NbCrN (P4/nmm) (+0.8% biaxial strain in the (100) plane) was studied in DFT (r2SCAN), where its near-Fermi-level density of states (DOS, window half-width ≈ 0.2 eV) equals 0.366 states/eV per atom, its elastic strain energy equals 2.345 meV per atom and its mean in-plane normal stress in the tension-positive convention equals 4.297 GPa.
TiAu2 (No. 139) (shear strain of +1.2% between the [100] and [001] directions) was studied in DFT (r2SCAN), where its near-Fermi-level density of states (DOS, window half-width ≈ 0.2 eV) equals 0.454 states/eV per atom, its ⟨vF⟩ equals 3.376 10⁵ m/s, its spin polarization near EF equals 44.78 %, its maximum local spin moment equals 0.409 μB, its elastic strain energy equals 0.588 meV per atom and its shear component of the stress tensor equals 0.884 GPa.
Within MS-PBEl, Ca2TaTiO6 (R3) is found to have a near-Fermi-level density of states (DOS, window half-width ≈ 0.2 eV) of 0.249 states/eV per atom.
Within OFR2, CsCl-type CoSi (uniaxial [111] strain of +1%) is found to have a near-Fermi-level density of states (DOS, window half-width ≈ 0.2 eV) of 0.783 states/eV per atom, a ⟨vF⟩ of 2.321 10⁵ m/s, a spin polarization near EF of -67.20 %, a maximum local spin moment of 0.704 μB, an elastic strain energy of 0.665 meV per atom and a σ (uniaxial, tension positive) of 2.297 GPa.
Ag8Ni (No. 139) (under biaxial strain of -1.5% in the (001) plane) was studied in r2SCAN+rVV10, where its near-Fermi-level density of states (DOS, window half-width ≈ 0.2 eV) equals 0.309 states/eV per atom, its elastic strain energy equals 1.563 meV per atom and its mean in-plane normal stress in the tension-positive convention equals -0.864 GPa.
TiRu3Al5 (No. 44) (pressure: 10 GPa) was studied in TASK, where its near-Fermi-level density of states (DOS, window half-width ≈ 0.2 eV) equals 0.352 states/eV per atom.
Within DFT (PBEsol), Zr2C (No. 164) is found to have a near-Fermi-level density of states (DOS, window half-width ≈ 0.2 eV) of 0.694 states/eV per atom, a ⟨vF⟩ of 2.873 10⁵ m/s, a VRH shear modulus G of 53.53 GPa, a Hill Young's modulus EH of 139.8 GPa, a C11 of 288.5 GPa and a C12 of 51.41 GPa.
HgSnBi2 (No. 225) (pressure: 1.5 GPa) was studied in DFT (PBEsol) (remark: doubtful), where its near-Fermi-level density of states (DOS, window half-width ≈ 0.2 eV) equals 0.639 states/eV per atom and its ⟨vF⟩ equals 8.473 10⁵ m/s.
Within mBEEF, TiTaRe3 (No. 42) (under biaxial strain of -3.6% in the (001) plane) is found to have a near-Fermi-level density of states (DOS, window half-width ≈ 0.2 eV) of 0.589 states/eV per atom.
Pt4Cu3 (No. 146) was studied in HSE12s, where its near-Fermi-level density of states (DOS, window half-width ≈ 0.2 eV) equals 0.430 states/eV per atom.
Within LDA (VWN), Fe4Co2PdNi (No. 99) is found to have a near-Fermi-level density of states (DOS, window half-width ≈ 0.2 eV) of 1.011 states/eV per atom, a spin polarization near EF of -66.98 % and a maximum local spin moment of 2.756 μB.
Within DFT-LDA, NpPd2Si2 (I4/mmm) (remark: not the ground state) is found to have a near-Fermi-level density of states (DOS, window half-width ≈ 0.2 eV) of 2.084 states/eV per atom, a spin polarization near EF of 65.83 % and a maximum local spin moment of 3.337 μB.
Within DFT (PBEsol), Pt4CoCu5 (C2/m) is found to have a near-Fermi-level density of states (DOS, window half-width ≈ 0.2 eV) of 0.859 states/eV per atom, a spin polarization near EF of -48.01 % and a maximum local spin moment of 1.869 μB.
Within DFT (r2SCAN), Lu3Ru2Al (P4/mmm) (-1.2% biaxial strain in the (001) plane) is found to have a near-Fermi-level density of states (DOS, window half-width ≈ 0.2 eV) of 0.507 states/eV per atom, an elastic strain energy of 3.651 meV per atom and a mean in-plane normal stress in the tension-positive convention of -2.166 GPa.
Within r2SCAN+rVV10, Sc2TaCo2 (No. 65) is found to have a near-Fermi-level density of states (DOS, window half-width ≈ 0.2 eV) of 1.032 states/eV per atom.
MnGe (No. 198) was studied in DFT (PBEsol), where its near-Fermi-level density of states (DOS, window half-width ≈ 0.2 eV) equals 0.683 states/eV per atom, its spin polarization near EF equals 9.31 % and its maximum local spin moment equals 1.980 μB. When it is measured, the ordered moment is 1.81 μB (for Mn, in a model of a helix of constant moment, at 1.8 K, by neutron diffraction, on a powder).